[DFT-r2SCAN] LiLuNiPb (space group No. 216), +0.5% equibiaxial strain in (001): volume = 17.4 Å³/atom
[DFT-HSE06] BaBi2Al2O7 (space group R32), -3% uniaxial strain along [0001]: volume = 17.5 Å³/atom
[DFT-r2SCAN] NiAs-type TiTe (space group P63/mmc): volume = 21.3 Å³/atom [experiment: volume 20.34 Å³/atom (diffraction)]
[rVV10] C8H8O2Se2 (space group No. 2): volume = 10.8 Å³/atom
[DFT-r2SCAN] InGa2B2Bi5 (space group No. 160): volume = 28.7 Å³/atom
[PET-MAD-S 1.6 (machine-learned potential)] Ag3Al5 (space group No. 8), -1% equibiaxial strain in (001): volume = 16.2 Å³/atom
[PET-MAD-S 1.6 (machine-learned potential)] Na2AlF5 (space group Immm): volume = 12.1 Å³/atom
[DFT-r2SCAN] Mn2B (space group I4/mcm), at 4 GPa: volume = 8.5 Å³/atom [experiment: Mn2B (I4/mcm) at ambient pressure: volume 9.29 Å³/atom (diffraction)]